With PET-OMat-S (machine-learned potential), we obtain for anatase titania in I41/amd (under biaxial strain of +1% in the (001) plane) a lowest optical phonon at the zone centre (negative if imaginary) of 71.74 cm⁻¹.

Calculations on FeAuB8 in C2/m with PET-OMat-S (machine-learned potential) yield a lowest optical phonon at the zone centre (negative if imaginary) of 51.09 cm⁻¹.

With PBE, we obtain for tetragonal vanadium tantalum oxide VTaO4 in P-4m2 a lowest optical phonon at the zone centre (negative if imaginary) of -112.7 cm⁻¹.

Calculations on orthorhombic FePI in Pmn21 (under uniaxial strain of +1% in the [010] direction) with MACE-MPA-0 (machine-learned potential) (remark: doubtful: it relaxed to a cell whose proportions differ from the given one's by over 8%) yield a lowest optical phonon at the zone centre (negative if imaginary) of 63.35 cm⁻¹.

Calculations on trigonal lead hafnium zirconium oxide Pb3HfZr2O9 in P3m1 (under biaxial strain of +1.5% in the (0001) plane) with PBEsol yield a lowest optical phonon at the zone centre (negative if imaginary) of 25.32 cm⁻¹, a mean electronic relative permittivity of 5.987, a long-wavelength refractive index (mean over directions) of 2.447 and a birefringence (extraordinary less ordinary index) of -0.064.

Calculations on WC-type niobium mononitride in P-6m2 with PBE yield a lowest optical phonon at the zone centre (negative if imaginary) of 505.1 cm⁻¹.

With PBEsol, we obtain for sulvanite copper niobium sulfide (under uniaxial strain of -1% in the [001] direction) a lowest optical phonon at the zone centre (negative if imaginary) of 89.78 cm⁻¹.

Calculations on HP3-silicon(IV) sulfide ((001) in-plane biaxial strain of +1.6%, no out-of-plane cell relaxation) with PBE yield a lowest optical phonon at the zone centre (negative if imaginary) of 107.7 cm⁻¹, a mean electronic relative permittivity of 4.947, a long-wavelength refractive index (mean over directions) of 2.224 and a birefringence (extraordinary less ordinary index) of 0.034.

With PBEsol, we obtain for orthorhombic MgSiN2 in Pna21 (+1% biaxial strain in the (010) plane) a lowest optical phonon at the zone centre (negative if imaginary) of 208.1 cm⁻¹ and a mean electronic relative permittivity of 4.437.

Calculations on hexagonal Au-Bi-Sn compound Au2BiSn in P-6m2 with PBEsol yield a lowest optical phonon at the zone centre (negative if imaginary) of 56.17 cm⁻¹.

With PBE, we obtain for wurtzite carborundum (under biaxial strain of +1% in the (0001) plane) a lowest optical phonon at the zone centre (negative if imaginary) of 257.3 cm⁻¹ and a mean electronic relative permittivity of 7.097. When unstrained SiC (P63mc) is measured, the electronic permittivity is 6.51 (in the basal plane, long-wavelength limit of Cauchy fit to measured indices).

With PBEsol, we obtain for tetragonal Ni-Cu-Al compound NiCuAl2 in P4/mmm a lowest optical phonon at the zone centre (negative if imaginary) of 153.9 cm⁻¹.